DFT results

Crystal & Space group & Case & Functional & Remark & Result & experiment \\
\hline
monoclinic Na$_2$CdGeO$_4$ & Pc, monoclinic & - & DD-r2SCANH with spin-orbit coupling & - & excess of the least direct gap over the band gap by DD-r2SCANH 0.10 eV & - \\
tetragonal LiBeVO$_4$ & I-4, tetragonal & neutral Vac$_{O}$ & r2SCAN with the RPA's correction & - & energy of a vacancy of O with the RPA's correction 5.57 eV & - \\
Ni3(PO4)2 & Cmce & - & hybrid DFT (HSE06) & - & theoretical band gap 4.91 eV & Ni3(PO4)2 (P21/c): band gap = 4.74 eV (powder, diffuse reflectance) \\
monoclinic Mo$_3$ZnSi$_5$ & C2, monoclinic & - & DFT (r2SCAN) & - & mean energy of a set of vacancies 2.28 eV & - \\
monoclinic OsSiS & P2$_1$/c, monoclinic & elements: metals & r2SCAN+rVV10 & - & energy of the cheapest swap of two unlike atoms 5.13 eV & - \\
orthorhombic Cs$_6$Mg$_5$As$_4$S$_2$ & Ibam, orthorhombic & - & HSE06+D3 & - & volume 29.9 Å³/atom & - \\
Sc4O5 & I4/m & (101) surface & DFT (r2SCAN) & - & work function 2.93 eV & - \\
Tm2InSi2 & P4/mbm & (100) surface & DFT (r2SCAN) & - & surface energy 1.05 J/m2 & - \\
ErY2CuO6 & P1 & - & DFT (r2SCAN) & - & energy of formation -3.09 eV/atom & - \\
tetragonal Mg$_2$Co$_5$SiB$_2$(100) surface & P4/mbm, tetragonal & nonmagnetic calculation & DFT (r2SCAN) & - & surface energy 2.63 J/m2 & - \\
hexagonal Pd$_6$Ge$_2$Bi & P-62m, hexagonal & - & r2SCAN+rVV10 & - & density 11.37 g/cm³; energy above competing phases 84 meV/atom; cohesive energy 4.52 eV/atom; states at Fermi level 0.20 per eV per atom & - \\
Bi2W4Se5S3Br3Cl3 & P3 & - & hybrid DFT (HSE06) & - & theoretical least direct gap 1.91 eV & - \\
cubic Y$_3$Ga$_4$IrO$_{12}$ & Ia-3, cubic & - & DFT (r2SCAN) & - & net moment 0.00 μB/atom & - \\
rhombohedral TlNi$_2$GeO$_3$(AsO$_4$) & R-3, rhombohedral & - & r2SCAN+U+rVV10 & - & bulk modulus 68 GPa & - \\
tetragonal Y$_5$Ru$_3$ & P4/mmm, tetragonal & - & DFT (r2SCAN) & - & net moment 0.00 μB/atom & - \\
triclinic Cd$_{15}$Zn$_{16}$AlPTe$_{31}$(110) surface & P1, triclinic & - & DFT (r2SCAN) & - & surface energy 0.30 J/m2 & - \\
cubic Ca$_{24}$PdSn$_3$O$_{32}$ & Pm-3m, cubic & - & r2SCANh & - & theoretical band gap with spin-orbit coupling 3.59 eV; density 3.77 g/cm³; energy above competing phases 9 meV/atom & - \\
hexagonal ArXe$_{35}$ & P-6m2, hexagonal & - & rev-vdW-DF2 & - & density 3.59 g/cm³; energy above competing phases 1 meV/atom & - \\
Ba8Bi3AsSe2 & P21/m & - & DFT (r2SCAN) & - & density 5.48 g/cm³; energy above competing phases 41 meV/atom; cohesive energy 3.73 eV/atom & - \\
orthorhombic YInN$_2$ & Pna2$_1$, orthorhombic & - & hybrid DFT (HSE06) & - & theoretical band gap 2.59 eV & - \\
rhombohedral BaNi$_2$(AsO$_4$)$_2$ & R-3, rhombohedral & neutral V$_{O}$ & DFT (r2SCAN) & - & change of the net moment by a vacancy 0.00 μB & - \\
BaLu2Sn2Se & Pmmn & - & r2SCAN+rVV10 & - & energy of formation -1.20 eV/atom & - \\
orthorhombic NiCu$_2$Au$_5$(110) surface & Pbam, orthorhombic & nonmagnetic calculation & DFT (r2SCAN) & - & surface energy 1.23 J/m2 & - \\
monoclinic ordered RuTe$_{0.25}$Se$_{1.75}$ & Pm, monoclinic & - & r2SCAN+rVV10 & - & density 7.98 g/cm³; energy above competing phases 39 meV/atom; cohesive energy 4.51 eV/atom & - \\
orthorhombic Cu$_3$PSe$_3$S & Pmn2$_1$, orthorhombic & H$_{i}$ & the study of a defect (r2SCAN, against HSE06's band edges) & - & defect's formation energy in mid-gap, under the growth that favours it 1.84 eV & - \\
orthorhombic caesium tetrafluoroargentate(III) (CsAgF$_4$) & Cmc2$_1$, orthorhombic & - & DFT (r2SCAN) & - & volume 21.4 Å³/atom & - \\
Ba4Hf3O8(O2)2 & C2/m & - & r2SCAN+rVV10 & - & theoretical band gap 3.17 eV & - \\
rhombohedral Rh$_2$Ge$_3$Te$_3$ & R-3, rhombohedral & - & DFT (r2SCAN) & - & density 7.37 g/cm³; energy above competing phases -18 meV/atom; cohesive energy 4.09 eV/atom & - \\
Ge4Te3Se4 & P-1 & - & r2SCAN+rVV10 & - & shear modulus 13 GPa; Young's modulus 32 GPa & - \\
Sc2InO & Cmcm & - & r2SCAN+rVV10 & - & volume 17.3 Å³/atom & - \\
triclinic Nd$_8$PoO$_3$(AsO$_4$)$_7$F & P1, triclinic & - & hybrid DFT (HSE06) & 4f levels left out & theoretical band gap 5.29 eV & - \\
hexagonal LuAu$_3$Sc$_2$O$_6$ & P6$_3$/mcm, hexagonal & - & DFT (r2SCAN) & with spin-orbit coupling & energy above competing phases 49 meV/atom & - \\